DFT results

half-Heusler ScPdSb, (110) slab, 4.4 Å film / DFT (PBEsol) / surface energy: 1.3 J/m2
MgGeN<sub>2</sub> (P3m1), (11-20) slab, 8.1 Å film / HSE06@PBE / ionization energy: 5.8 eV
BaH<sub>2</sub> (Fm-3m), Sr substitutional on Ba, 1 in 16 / optB88-vdW (remark: doubtful: it includes the strain energy of another functional's geometry) / substitution energy: 0.0 eV
MnSiSb<sub>2</sub> (P3m1), (11-20) slab, 4.0 Å film / vdW-DF2 / work function: 4.7 eV
ZrNb<sub>3</sub>C<sub>4</sub> (R-3m), (11-20) slab, 6.4 Å film / DFT (PBEsol) / work function: 3.9 eV
HfSiO<sub>4</sub> (F-43m), Ga substitutional on Si, 1 in 4 / DFT (PBE) / net spin moment of the cell: 1 μB / largest spin moment on one atom: 0.124 μB
NbW2MoSe8 (Pmm2), Te substituting for Se (next to 2 Mo and 1 W), 1 in 16 / PBE+D3(BJ) / lattice constant a: 3.330 Å / lattice constant b: 12.72 Å / lattice constant c: 5.772 Å / mean distance from the doped site to its 3 nearest neighbours: 2.706 Å / change in volume per atom: 1.447 %
hexagonal Na<sub>3</sub>P (P6<sub>3</sub>/mmc), (0001) slab, 17.5 Å film / DFT-LDA / electron affinity: 1.8 eV
Ga<sub>4</sub>AlSb<sub>5</sub> (R3m), (11-20) slab, 6.6 Å film / DFT (PBE) / electron affinity: 4.5 eV
Ag<sub>2</sub>Mg<sub>3</sub>Zn (P6<sub>3</sub>/mmc) / DFT (PBEsol) / volume: 19 Å³/atom
Li3Ag (Fm-3m), neutral Ag vacancy, 32-atom cell / optB86b-vdW / density of states within about 0.4 eV of the Fermi level: 0.369 states/eV per atom
PbSi<sub>4</sub>CGe<sub>4</sub> (Imm2), Sb substitutional on Ge (site 1 of 4), 12.5% Sb / r2SCAN meta-GGA / density of states within about 0.4 eV of the Fermi level: 0.154 states/eV per atom
SrSiN<sub>2</sub> (P2<sub>1</sub>/c) / DFT (PBEsol) / lattice constant a: 5.928 Å / lattice constant b: 7.250 Å / lattice constant c: 5.508 Å / density: 4.376 g/cm³ / mean distance to the nearest neighbour: 1.940 Å / β of the conventional cell: 112.8 °; vs experimental value: a = 5.975, b = 7.283, c = 5.497 Å (150 K, X-ray diffraction, on the paper's own axes)
Cu<sub>2</sub>CdTiS<sub>4</sub> (I-42m), (100) slab, 5.4 Å film / r2SCAN meta-GGA / ionization energy: 6.1 eV
2H-SiC (P63mc), (10-10) surface, 8.0 Å film, hydrogen-capped / DFT (PBEsol) / surface energy relative to the bulk and H2 molecules: 0.010 J/m²
CrSi (P2<sub>1</sub>3), (001) slab, 9.1 Å film / r2SCAN meta-GGA (remark: doubtful) / work function: 4.4 eV; vs experimental value: CrSi (P213): work function = 3.47 eV (298 K)